DFT results

We ran DFT-r2SCAN on Ba2 O3 Pd1 (space group Immm) ((001) in-plane biaxial strain of +1.5%) and found that its strain-induced change in total energy is 4.311 meV atom⁻¹ and its average in-plane normal stress (+ tensile, − compressive) is 2.781 GPa. We ran DFT-PBE on Ba3N (space group P63/mcm) (-1% uniaxial strain along [0001]) and found that its N(E) within ~0.2 eV of EF is 0.767 states/eV per atom, its strain-induced change in total energy is 0.833 meV atom⁻¹ and its uniaxial stress σ (positive in tension) is -0.490 GPa. We ran SevenNet-0 (machine-learned potential) on Li1 Pd2 Y3 Zn2 (space group R3̄m) and found that its frequency of the lowest Γ-point optical mode (negative values denote imaginary frequencies) is 47.01 cm^-1. We ran DFT-PBE on Mg3CdNi4O8 (space group Pm) (on the lattice of Mg3CdZn4O8) and found that its N(E) within ~0.4 eV of EF is 0.474 states/eV per atom, its spin polarization around the Fermi energy is -89.39 % and its largest local magnetic moment (spin contribution) is 1.504 μB. We ran DFT-PBEsol on F1 Ga1 H1 (space group F4̄3m) (at a pressure of 12 GPa) and found that its mean atomic volume is 10 Å3/atom. When LiBiF₆ (lithium hexafluorobismuthate) (space group R3̄) is calculated with DFT-r2SCAN, the calculated minimum direct band gap is 3.951 eV. When chalcopyrite copper aluminum disulfide (uniaxially strained by +3% along [100]) is calculated with DFT-PBE, the unit cell dimension c is 10.45 angstrom, the ρ is 3.370 g cm⁻³, the average nearest-neighbor distance is 2.301 angstrom, the minimum first-shell distance around Al is 2.289 angstrom, the longest Al–X distance (X = first-shell neighbor) is 2.289 angstrom and the average lateral strain is -1.076 %. Measurements on unstrained CuAlS2 (chalcopyrite, I-42d) find a = 5.333, c = 10.435 Å (single crystal, X-ray powder diffraction) and a density of 3.47 g/cm³. When Hf4 N5 Zr1 (space group R3̄m) (at a pressure of 3 GPa) is calculated with LAK, the N(E) within ~0.2 eV of EF is 0.289 states/eV per atom. We ran DFT-PBEsol on zincblende copper(I) chloride ((110) in-plane biaxial strain of +0.75%) and found that its mean atomic volume is 19 Å3/atom. When unstrained CuCl (F-43m) is measured, the volume is 19.90 Å³/atom (diffraction). We ran DFT-r2SCAN on Cd1 K1 Sb1 (space group P4/nmm) (uniaxially strained by -0.75% along [110]) (remark: without LO-TO splitting) and found that its highest optical phonon frequency at Γ is 145 cm^-1. When Ge1 Si5 (space group Imm2) (+3% strain along the [001] axis, no transverse cell relaxation) is calculated with GFN1-xTB (tight binding), the strain-induced change in total energy is 7.513 meV atom⁻¹ and the uniaxial stress σ (positive in tension) is 3.499 GPa. When HfSn3O8 (space group P-42m) (at 2 GPa) is calculated with revPBE, the mean atomic volume is 12 Å3/atom. When S1 Se1 Zr1 (space group P3m1) (lattice parameters set to SnSSe values) is calculated with PBE+D3(BJ), the calculated minimum direct band gap is 0.726 eV. We ran rev-vdW-DF2 on ZnTe (zinc telluride) (space group F4̄3m) and found that its bulk modulus K is 46 GPa. In the lab, ZnTe (F-43m) shows a bulk modulus of 51 GPa. We ran DFT-PBE on Ga5AlAs6 (space group R3) and found that its C13 is 24.79 GPa, its C33 is 139.1 GPa, its C44 is 32.83 GPa, its VRH Poisson's ratio is 0.235, its empirically predicted hardness HV is 6.024 GPa and its polycrystalline P-wave velocity is 4.883 km s⁻¹. When Bi1 Tl1 (space group R3̄m) is calculated with PBEsol+D3, the N(E) within ~0.2 eV of EF is 0.581 states/eV per atom. When O4 Si1 Sn1 (space group Cc) is calculated with MACE-MPA-0 (machine-learned potential), the ΔEf is -2.2 eV per atom. When In3 O6 Sc1 (space group R3) (under biaxial strain of -2.25% in the (0001) plane, other dimensions fixed) is calculated with MACE-MPA-0+D3(BJ) (machine-learned potential), the strain-induced change in total energy is 17.60 meV atom⁻¹ and the average in-plane normal stress (+ tensile, − compressive) is -10.40 GPa. When Mn1 S1 Se1 Zn1 (space group Cm) is calculated with DFT (LDA), the calculated electronic band gap is 1.4 eV. When YV2CoH6 (space group Amm2) is calculated with DFT-PBE, the N(E) within ~0.2 eV of EF is 0.360 states/eV per atom, the spin polarization around the Fermi energy is -14.28 % and the largest local magnetic moment (spin contribution) is 1.054 μB. We ran HSEsol on GeScInS4 (space group R3m) and found that its calculated electronic band gap is 0.7 eV. When Ba1 Mg1 O6 Sr1 Te1 (space group F4̄3m) is calculated with HSE06@PBE, the calculated electronic band gap is 3.6 eV. We ran SevenNet-0 (machine-learned potential) on Cs1 Nd1 O6 Ti2 (space group P4/mmm) and found that its frequency of the lowest Γ-point optical mode (negative values denote imaginary frequencies) is -250.2 cm^-1. When Al3 In1 N4 (space group P6₃mc) ((0001) in-plane biaxial strain of +3%) is calculated with DFT-PBEsol, the strain-induced change in total energy is 22.92 meV atom⁻¹ and the average in-plane normal stress (+ tensile, − compressive) is 10.21 GPa.